{"formula": "NaBi5Ta4O18", "sg": "Cm", "xc": "r²SCAN+rVV10", "volume per atom [Å³/atom]": 13.2}
{"formula": "Ta3Ga2", "sg": "P4/mbm", "case": "(111) facet", "xc": "r2SCAN", "vacuum work function [eV]": 4.39}
{"formula": "MnRu4Ga3", "sg": "Im-3m", "xc": "r2SCAN", "bulk modulus K [GPa]": 220}
{"formula": "Sc2InSe", "sg": "P63/mmc", "case": "(10-10) surface", "xc": "r²SCAN+rVV10", "vacuum work function [eV]": 3.35}
{"formula": "Ti2TaC3", "sg": "Pnma", "case": "dilute Al dopant", "xc": "r2SCAN", "ΔH_sol(Al) [eV]": 0.79, "heat of solution of aluminum at its solubility limit [eV]": 1.18, "Al-induced volume change per dopant atom [Å3]": -0.9}
{"formula": "HgCdO2", "sg": "C2/m", "xc": "r2SCAN", "E_f [eV atom⁻¹]": -0.85}
{"formula": "ZrPd6Tl", "sg": "P4/mmm", "xc": "r2SCAN", "volume per atom [Å³/atom]": 16.3}
{"formula": "NaZr4Te2Se6", "sg": "C2/m", "xc": "r2SCAN", "calculated VBM–CBM gap [eV]": 0.00}
{"formula": "Mn4Ta2O9", "sg": "P-3c1", "xc": "r²SCAN+U", "calculated E_g (direct) [eV]": 3.14, "calculated E_g (with SOC) [eV]": 3.11, "measured": "band gap 3.5 eV (powder, UV-vis diffuse reflectance)"}
{"formula": "chalcopyrite MgGeP2", "xc": "DD-RSH-CAM with spin-orbit coupling", "calculated excess of the smallest direct bandgap over the fundamental bandgap at the DD-RSH-CAM level [eV]": 0.00}
{"formula": "Sn2Se5", "sg": "P1", "xc": "HSE06", "calculated VBM–CBM gap [eV]": 0.00}
{"formula": "ScMn6Sn6", "sg": "P6/mmm", "xc": "r2SCAN", "remark": "the magnetic order is undecided", "largest atom-resolved magnetic moment [μ_B]": 3.59, "volume magnetization μ_0M [T]": 0.00, "absolute spin polarisation at the Fermi level [%]": 0.00, "energy advantage of parallel spin alignment over the best alternative arrangement [meV per magnetic atom]": -2, "measured": "ordered moment 2.19 μB (for Mn, 2 K, neutron diffraction)"}
{"formula": "MnPd3O6", "sg": "Cmmm", "xc": "a search for hops corrected in HSE06 (with a learned potential, which alone relaxed some or all structures)", "HSE06 migration barrier of interstitial Cu along the lowest-energy path [eV]": 1.021}
{"formula": "BaSn3O4", "sg": "P-62c", "case": "manganese in an interstitial position", "xc": "the study of a defect (r²SCAN, against HSE06's band edges)", "ΔE_f of the defect at midgap under optimal growth conditions for its formation [eV]": 3.06, "ΔE_f of the interstitial (E_F at mid-gap, μ of the pure element) [eV]": 1.94}
{"formula": "K2Pt(CN)6", "sg": "P-31m", "xc": "r²SCAN+rVV10", "magnetic moment per atom [Bohr magnetons per atom]": 0.00}
{"formula": "MnVO4", "sg": "C2/c", "xc": "r²SCAN+U", "volume per atom [Å³/atom]": 12.2}